Simulation summary

AK13 predicts that KAgZrF$_6$ (P312) has a ⟨ε$_∞$⟩ of 1.938 and a zero-frequency electronic refractive index (directional average) of 1.392.

HSE06 predicts that the MgCd$_2$Zn$_2$S$_5$(010) surface (Imm2) (slab thickness = 7.9 Å) has a calculated smallest direct gap of 3.085 eV.

TASK gives the NaPrO$_2$(001) surface (I4$_1$/amd) (slab thickness = 5.4 Å) an EA of 0.9 eV.

PBEsol predicts that neutral interstitial Ag in AuAg$_5$Te$_8$ (I$\bar{4}$) (28-atom host supercell, chemical potentials taken from the elemental phases) has an energy of formation of 0.0 eV.

HSE06 gives orthorhombic WO$_3$ (Pbcn) a lattice parameter along the a axis of 7.636 Å, a cell length b of 7.688 Å and a c-axis lattice parameter of 7.513 Å.

PBEsol predicts that the (11-20) surface of Pb2CdSnSe4 (R3m) (8.4 Å film) has an EA of 3.8 eV.

r2SCAN-L predicts that CdHgZn$_2$S$_4$ (Pm) has a calculated max. energy gap near E$_F$ of 1.038 eV and a calculated ε(lowest unoccupied) − ε(highest occupied) of 1.038 eV.

r2SCAN predicts that Hf-site W in Th3P4-type Hf$_3$N$_4$ (substitution level 1/12) has a lattice parameter along the a axis of 6.678 Å, an avg. dopant–NN distance (8 neighbors) of 2.277 Å and a relative change in volume per atom of -1.294 %.

r2SCAN+rVV10 predicts that the (010) surface of BaMnF4 (Cmc21) (22.6 Å film) (remark: not the ground state) has an EA of 1.7 eV.

WC predicts that neutral antisite Ca on the La sublattice in Ca$_2$La$_2$Ru (P4/mmm) (30-atom host supercell, chemical potentials taken from the elemental phases) (remark: doubtful: it includes the strain energy of another functional's geometry) has an energy of formation of 0.2 eV.

LDA gives the PdAg$_2$(001) surface (Pnma) (slab thickness = 18.1 Å) a workfunction of 5.0 eV.

Experimentally, MgGeN2 (Pna21) has a band gap of 4.28 eV (film, optical transmittance). HSE06 predicts that Mg-site Bi in orthorhombic MgGeN$_2$ (Pna2$_1$) (Bi doping level: 25%) has a calculated max. energy gap near E$_F$ of 1.632 eV and a calculated ε(lowest unoccupied) − ε(highest occupied) of 0.000 eV.

r2SCAN predicts that Zn substituting for Ti (3-fold site) in Ti8C5 (R-3m) (1 in 16) has a lattice parameter along the a axis of 6.120 Å, a c-axis lattice parameter of 14.80 Å, an avg. dopant–NN distance (3 neighbors) of 2.266 Å and a relative change in volume per atom of -0.408 %.

r2SCAN+rVV10 gives the Y$_3$Pt(001) surface (Pnma) (slab thickness = 9.7 Å) a workfunction of 3.5 eV.

PBEsol predicts that the (010) surface of InGa4NAs4 (Cm) (7.8 Å film) has a γ$_{surf}$ of 0.5 J m-2.

PBEsol predicts that the (110) surface of IrPtNi3Al5 (P4mm) (4.1 Å film) has a γ$_{surf}$ of 1.9 J m-2.

vdW-DF2 gives In-site Y (6-fold site) in Ni$_2$In$_3$ (P$\bar{3}$m1) (Y doping level: 5.56%) a DOS near E$_F$ (about ±0.4 eV) of 0.436 states/eV per atom.

SCAN gives Ag3PSe4 (Pmn21) a calculated max. energy gap near E$_F$ of 0.780 eV and a calculated ε(lowest unoccupied) − ε(highest occupied) of 0.780 eV.

OFR2 predicts that Ru-site Ag (site 2 of 3) in Ru$_5$Ni$_3$ (P$\bar{6}$m2) (Ag doping level: 5%) has a DOS near E$_F$ (about ±0.4 eV) of 1.260 states/eV per atom.

r2SCAN gives Co3N (P6322) a lattice parameter along the a axis of 4.534 Å and a c-axis lattice parameter of 4.276 Å.

BLYP gives the (100) surface of Ni7In3 (C2/m) (13.0 Å film) (remark: doubtful: it includes the strain energy of another functional's geometry) a γ$_{surf}$ of 0.7 J m-2.

HSE12s gives S-site P (site 3 of 3) in Zn$_6$S$_5$Te (R3) (substitution level 1/20) a calculated max. energy gap near E$_F$ of 2.337 eV and a max. atomic spin moment m$_s$ of 0.182 μ_B.

r2SCAN gives a neutral Ga-on-Mg antisite in Mg2Ir2Ga (P4/mbm) (40-atom cell) an average outward breathing displacement of the defect's nearest neighbours of -0.017 Å and a displacement d$_{max}$ of the most displaced host atom of 0.159 Å.

HSE06 gives Ca-site Zr in Ca$_2$RhIn$_3$ (R$\bar{3}$m) (substitution level 1/8) a DOS near E$_F$ (about ±0.4 eV) of 0.409 states/eV per atom.

HSE06 predicts that a neutral La-on-Ca antisite in CaLa2Te3 (P-3m1) (24-atom cell) has a DOS near E$_F$ (about ±0.4 eV) of 0.442 states/eV per atom.

r2SCAN predicts that S substituting for O in BaB2PbO6 (R-3) (1 in 24) has a calculated ε(lowest unoccupied) − ε(highest occupied) of 2.093 eV.

PBEsol gives a neutral missing Ca atom in CaGa$_3$Al (I4mm) (25-atom host supercell, chemical potentials taken from the elemental phases) an energy of formation of 2.5 eV.

HSE06 gives Hf substituting for Nb (next to 1 As and 5 P) in Nb2AsP (Pc) (1 in 16) a calculated max. energy gap near E$_F$ of 0.242 eV.

In the lab, FeSO4 (Pnma) shows a = 8.704, b = 6.801, c = 4.787 Å (293 K, diffraction, on the paper's own axes). r2SCAN predicts that β-FeSO$_4$ has a lattice parameter along the a axis of 8.708 Å, a cell length b of 6.787 Å and a c-axis lattice parameter of 4.797 Å.

HSEsol predicts that Ca-site Ag in Ca$_2$Cu$_3$O$_5$ (Cmmm) (substitution level 1/8) has a DOS near E$_F$ (about ±0.4 eV) of 0.205 states/eV per atom.

HSE06 predicts that the WMo$_2$Ge$_6$(010) surface (Immm) (slab thickness = 8.2 Å) (remark: doubtful: it includes the strain energy of another functional's geometry) has a γ$_{surf}$ of 1.8 J m-2.

r2SCAN predicts that MoCo$_5$ (R$\bar{3}$c) has a DOS near E$_F$ (about ±0.4 eV) of 0.957 states/eV per atom, a spin polarization around the Fermi energy of -48.35 % and a max. atomic spin moment m$_s$ of 1.696 μ_B.